When gallium vanadium sulfide (Ga<sub>2</sub>V<sub>3</sub>S<sub>6</sub>) [No. 155] is calculated with rev-vdW-DF2, the total magnetic moment per atom is 0.00 μB/atom.
We ran r2SCAN on platinum selenide (PtSe) [No. 131] and found that its ΔE<sub>f</sub> is -0.38 eV/atom.
We ran r2SCAN on nickel zinc phosphide (NiZnP<sub>2</sub>) [No. 164] and found that its density is 5.39 g/cm³, its E<sub>coh</sub> per atom is 3.42 eV/atom and its electronic density of states at the Fermi level N(E<sub>F</sub>) is 0.407 per eV per atom.
We ran r2SCAN on gold indium hafnium oxide (AuInHfO<sub>5</sub>) [No. 12] and found that its ΔE<sub>f</sub> is -1.92 eV/atom.
We ran r2SCAN on Co6Ir [I4/mmm] and found that its density is 10.92 g/cm³, its energy relative to competing phases is 147 meV/atom, its E<sub>coh</sub> per atom is 4.92 eV/atom and its electronic density of states at the Fermi level N(E<sub>F</sub>) is 0.78 per eV per atom.
When potassium beryllium phosphide (K<sub>4</sub>BeP<sub>2</sub>) [No. 43] is calculated with diffusion Monte Carlo on cohesion (with LDA's fixed nodes), the DMC cohesive energy is 2.42 eV/atom.
When indium boride (In<sub>4</sub>B) [No. 10] is calculated with r2SCAN, the ΔE<sub>f</sub> is 0.11 eV/atom.
We ran HSE06 on Nb2V4O9 [Cc] and found that its average volume per atom is 10.8 Å³ per atom.
We ran r2SCAN+rVV10 on lanthanum niobium sulfide (LaNbS<sub>4</sub>) [No. 2] and found that its ΔE<sub>f</sub> is -1.64 eV/atom.
We ran r2SCAN on the Mn-Al compound Mn<sub>2</sub>Al<sub>3</sub> [No. 213] and found that its modulus of rigidity (G) is 62 GPa and its modulus of elasticity in tension is 149 GPa.
We ran anisotropic Eliashberg theory in PBEsol on palladium boride (Pd<sub>5</sub>B) [No. 14] and found that its superconducting transition temperature from anisotropic Eliashberg theory is 0.0 K.
We ran r2SCAN on beryllium zirconium nitride (Be<sub>4</sub>ZrN<sub>4</sub>) [No. 87] and found that its modulus of rigidity (G) is 149 GPa and its modulus of elasticity in tension is 369 GPa.
We ran r2SCAN on SrZrO3 [R-3c] and found that its ΔE<sub>f</sub> is -3.58 eV/atom. When SrZrO3 (orthorhombic perovskite, Pnma) is measured, the formation enthalpy is -1768 kJ/mol (powder, 298.15 K, emf third-law analysis combined with binary oxide data).
When TeSO [P21] is calculated with r2SCAN+rVV10, the ΔE<sub>f</sub> is -0.51 eV/atom.
We ran r2SCAN on LiV<sub>2</sub>Cr<sub>2</sub>Co<sub>2</sub>B<sub>12</sub> [No. 71] and found that its bulk elastic modulus is 250 GPa.
We ran r2SCAN+rVV10 on Te<sub>2</sub>S<sub>5</sub> [No. 2] and found that its ΔE<sub>f</sub> is 0.09 eV/atom.
We ran r2SCAN+rVV10 on YNbPd2Se5 [P21/c] and found that its ΔE<sub>f</sub> is -1.02 eV/atom.
When cobalt nickel carbide (Co<sub>3</sub>Ni<sub>3</sub>C) [No. 162] is calculated with r2SCAN (remark: the magnetic order is undecided), the total magnetic moment per atom is 0.00 μB/atom.
When the W-Ru compound WRu<sub>4</sub> [No. 63] is calculated with r2SCAN, the calculated band gap is 0.00 eV.
When iron nickel antimonide (Fe<sub>3</sub>Ni<sub>3</sub>Sb<sub>4</sub>) [No. 115] is calculated with r2SCAN+rVV10 (remark: the magnetic order is undecided), the largest local moment is 2.79 μ_B, the net magnetization is 0.56 T, the modulus of the electron spin polarization P(E<sub>F</sub>) is 30 % and the energy gain of the FM state over the most stable alternative spin configuration is 0.0 meV per magnetic atom.
When yttrium manganese molybdenum oxide (Y<sub>2</sub>MnMoO<sub>6</sub>) [No. 14] is calculated with r2SCAN+U, the average volume per atom is 12.2 Å³ per atom.
When scandium tungsten rhenium carbide (ScW<sub>2</sub>Re<sub>2</sub>C<sub>4</sub>) [No. 156] is calculated with r2SCAN, the density is 13.95 g/cm³, the energy relative to competing phases is 38 meV/atom, the E<sub>coh</sub> per atom is 7.49 eV/atom and the electronic density of states at the Fermi level N(E<sub>F</sub>) is 0.26 per eV per atom.
When LaSn3Si3 [P-3] is calculated with r2SCAN, the average volume per atom is 24.4 Å³ per atom.
When titanium nitride (Ti<sub>8</sub>N) [No. 225] is calculated with r2SCAN, the density is 4.67 g/cm³, the energy relative to competing phases is 79 meV/atom, the E<sub>coh</sub> per atom is 5.10 eV/atom and the electronic density of states at the Fermi level N(E<sub>F</sub>) is 0.88 per eV per atom.
We ran r2SCAN on yttrium titanium nitride (YTiN<sub>2</sub>) [No. 143] and found that its ΔE<sub>f</sub> is -1.87 eV/atom.
We ran r2SCAN on barium nickel oxide (Ba<sub>6</sub>Ni<sub>3</sub>O<sub>10</sub>) [No. 71] and found that its average volume per atom is 16.0 Å³ per atom.
We ran PBEsol on the Co-Pd-Zn compound Co<sub>4</sub>PdZn<sub>5</sub> [No. 4] and found that its density is 9.07 g/cm³, its energy relative to competing phases is 49 meV/atom and its electronic density of states at the Fermi level N(E<sub>F</sub>) is 0.60 per eV per atom.
When Mo2Te3Se [P3m1] is calculated with r2SCAN+rVV10, the ΔE<sub>f</sub> is -0.40 eV/atom.
When MnInO3 [P63cm] is calculated with r2SCAN, the modulus of rigidity (G) is 70 GPa and the modulus of elasticity in tension is 186 GPa.
We ran r2SCAN+U on Ti<sub>3</sub>Ru<sub>2</sub>Ir<sub>3</sub>Si<sub>2</sub>O<sub>20</sub> [No. 35] (remark: the magnetic order is undecided) and found that its total magnetic moment per atom is 0.04 μB/atom.
When the Ni-Pt compound Ni<sub>3</sub>Pt<sub>4</sub> [No. 139] (compare: mixture) is calculated with LDA, the V<sub>0</sub> (LDA) is 12.81 Å³ per atom, the E<sub>f</sub> (LDA) is -0.069 eV/atom and the maximum atomic moment m<sub>max</sub> within the LDA is 0.50 μ_B.
We ran r2SCAN on the Cs-Ag-Au-Bi compound Cs<sub>3</sub>Ag<sub>2</sub>AuBi<sub>2</sub> [No. 12] and found that its calculated band gap is 1.38 eV.